First-principles data

[r2SCAN] cubic NaPb [Pm-3m]: density of states N(E) averaged over approximately EF ± 0.2 eV = 0.392 states/eV per atom, mean Fermi speed = 13.26 10⁵ m/s, energy per atom referenced to the P4/mmm structure = 14.15 meV atom⁻¹
[PBEsol] Zr2RuNiSi2 [R-3m]: density of states N(E) averaged over approximately EF ± 0.2 eV = 0.384 states/eV per atom
[PW91] Si7C [P-43m], +1.6% biaxial strain in the (111) plane: density of states N(E) averaged over approximately EF ± 0.2 eV = 0.050 states/eV per atom
[r2SCAN] orthorhombic Ba3Al2Si2 [Immm]: density of states N(E) averaged over approximately EF ± 0.2 eV = 0.403 states/eV per atom
[r2SCAN+rVV10] hexagonal YRu3Si2 [P6/mmm] (remark: doubtful: the k-mesh, or the interpolation on it, may be too coarse): density of states N(E) averaged over approximately EF ± 0.2 eV = 0.849 states/eV per atom
[PBEsol] hexagonal CsCuCl3 [P63/mmc] (remark: doubtful): density of states N(E) averaged over approximately EF ± 0.2 eV = 0.753 states/eV per atom, spin polarisation in the vicinity of the Fermi level = -91.81 %, maximum atom-resolved spin moment = 0.520 μ_B [measured: CsCuCl3 (hexagonal, P6122): ordered moment 0.58 μB (for Cu, 4.2 K)]
[PBE] rhombohedral LuNiFeO4 [R3m], +3.6% biaxial strain in the (0001) plane, other dimensions held (remark: doubtful): density of states N(E) averaged over approximately EF ± 0.2 eV = 0.861 states/eV per atom, spin polarisation in the vicinity of the Fermi level = 1.85 %, strain energy = 30.05 meV atom⁻¹
[PBE] rock-salt TiC: density of states N(E) averaged over approximately EF ± 0.2 eV = 0.150 states/eV per atom, G_VRH = 179.4 GPa, VRH-averaged elastic modulus E = 434.4 GPa, C11 = 512.8 GPa, C12 = 118.6 GPa, C44 = 168.5 GPa [measured: shear modulus 182 GPa (cubic, polycrystal, 293 K), Young's modulus 450 GPa (refractory fibre), C11 500 GPa, C12 113 GPa (NaCl structure), C44 178.8 GPa]
[r2SCAN+rVV10] hexagonal Zr6CoGa2 [P-62m]: density of states N(E) averaged over approximately EF ± 0.2 eV = 1.106 states/eV per atom
[LDA (VWN)] hexagonal ScAuGe [P63mc] (remark: doubtful: the average over energy may be far from the value at the Fermi level itself, and can even change the other way): density of states N(E) averaged over approximately EF ± 0.2 eV = 0.327 states/eV per atom
[PBEsol] tetragonal BaCaNb2O6 [P4/mmm], -4.5% biaxial strain in the (001) plane (remark: doubtful): density of states N(E) averaged over approximately EF ± 0.2 eV = 0.236 states/eV per atom
[PBEsol] trigonal CoZnO2 [P3m1], -3% biaxial strain in the (0001) plane (remark: not the ground state; doubtful: the average over energy may be far from the value at the Fermi level itself, and can even change the other way): density of states N(E) averaged over approximately EF ± 0.2 eV = 0.578 states/eV per atom
[revPBE] trigonal RuCoNiSi6 [P3m1]: density of states N(E) averaged over approximately EF ± 0.2 eV = 0.326 states/eV per atom
[PBE] β-PdZn [P4/mmm]: density of states N(E) averaged over approximately EF ± 0.2 eV = 0.210 states/eV per atom, mean Fermi speed = 11.54 10⁵ m/s
[PBE] trigonal SbBP2 [P3m1]: density of states N(E) averaged over approximately EF ± 0.2 eV = 0.314 states/eV per atom, mean Fermi speed = 4.017 10⁵ m/s
[PBE] monoclinic WMoGe2Si2 [C2/m], +1.5% biaxial strain in the (010) plane: density of states N(E) averaged over approximately EF ± 0.2 eV = 0.176 states/eV per atom
[PBEsol] W3Mn3B4 [Amm2], +1% uniaxial strain along [001]: density of states N(E) averaged over approximately EF ± 0.2 eV = 0.561 states/eV per atom, spin polarisation in the vicinity of the Fermi level = 15.62 %, maximum atom-resolved spin moment = 1.864 μ_B, strain energy = 1.219 meV atom⁻¹, axial stress under uniaxial loading (tensile positive) = 4.090 GPa
[r2SCAN] tetragonal K2HfMoO6 [P4/mmm]: density of states N(E) averaged over approximately EF ± 0.2 eV = 0.105 states/eV per atom
[PW91] rock-salt GaAs [Fm-3m]: density of states N(E) averaged over approximately EF ± 0.2 eV = 0.581 states/eV per atom, mean Fermi speed = 9.274 10⁵ m/s, ΔE relative to the WZ phase = 315.3 meV atom⁻¹
[vdW-DF] trigonal CoIr2Si6 [P-3m1], +1% uniaxial strain along [1-100]: density of states N(E) averaged over approximately EF ± 0.2 eV = 0.334 states/eV per atom
[vdW-DF-cx] tetragonal GeZn2PSb [P4mm], at 6 GPa: density of states N(E) averaged over approximately EF ± 0.2 eV = 0.338 states/eV per atom
[LAK] tetragonal CsNiFeAs2 [I-4m2]: density of states N(E) averaged over approximately EF ± 0.2 eV = 0.425 states/eV per atom
[LAK] orthorhombic WMoN2 [Pmm2], +1.5% uniaxial strain along [100]: density of states N(E) averaged over approximately EF ± 0.2 eV = 0.524 states/eV per atom, mean Fermi speed = 5.519 10⁵ m/s
[WC] monoclinic Ga3Al2N2Sb3 [Cm]: density of states N(E) averaged over approximately EF ± 0.2 eV = 0.162 states/eV per atom
[PBEsol] CoCuGe2 [Pnnm], on the lattice of IrCuGe2: density of states N(E) averaged over approximately EF ± 0.2 eV = 0.603 states/eV per atom
[r2SCAN+D3(BJ)] tetragonal Al2PSb [P4/mmm], at 1.5 GPa: density of states N(E) averaged over approximately EF ± 0.2 eV = 0.459 states/eV per atom
[WC] hexagonal MoP [P-6m2]: density of states N(E) averaged over approximately EF ± 0.2 eV = 0.407 states/eV per atom, mean Fermi speed = 6.008 10⁵ m/s
[r2SCAN] LiCaZn2 [F-43m]: density of states N(E) averaged over approximately EF ± 0.2 eV = 0.547 states/eV per atom, mean Fermi speed = 4.813 10⁵ m/s
[PBEsol] NbTi3Si2Ge2 [Pmmm], -2% uniaxial strain along [001]: density of states N(E) averaged over approximately EF ± 0.2 eV = 0.598 states/eV per atom, strain energy = 2.485 meV atom⁻¹, axial stress under uniaxial loading (tensile positive) = -2.653 GPa
[PBE] trigonal TaSi3C4 [P3m1]: density of states N(E) averaged over approximately EF ± 0.2 eV = 0.298 states/eV per atom, G_VRH = 119.0 GPa, VRH-averaged elastic modulus E = 299.1 GPa, C11 = 421.1 GPa, C12 = 105.7 GPa, C13 = 79.33 GPa
[r2SCAN] TlIn [R-3m]: density of states N(E) averaged over approximately EF ± 0.2 eV = 0.425 states/eV per atom, mean Fermi speed = 12.82 10⁵ m/s
[PBE] rhombohedral InGaPSb [R3m], +1.5% uniaxial strain along [11-20]: density of states N(E) averaged over approximately EF ± 0.2 eV = 0.154 states/eV per atom, mean Fermi speed = 3.488 10⁵ m/s, strain energy = 0.956 meV atom⁻¹, axial stress under uniaxial loading (tensile positive) = 0.747 GPa